Cs2SiP2 (Ibam): calculated and measured properties

Volume. Experiment gives 32.66 Å³/atom (diffraction). Calculations give 34.32 Å³/atom with DFT (PBE), 33.63 Å³/atom with HSE06 hybrid DFT, 29.77 Å³/atom with PET-OMAD-S+D3(BJ) (machine-learned potential), 32.06 Å³/atom with HSEsol, 33.3 Å³/atom with r²SCANh, 33.44 Å³/atom with r2SCAN meta-GGA, 31.34 Å³/atom with MACE-MPA-0+D3(BJ) (machine-learned potential), 30.04 Å³/atom with PBEsol+D3(BJ), 32.35 Å³/atom with r²SCAN+rVV10, 34.45 Å³/atom with PET-OMat-S (machine-learned potential), 33.67 Å³/atom with LAK, 32 Å³/atom with DFT (PBEsol), 30.32 Å³/atom with DFT-LDA and 32.9 Å³/atom with MACE-MPA-0 (machine-learned potential).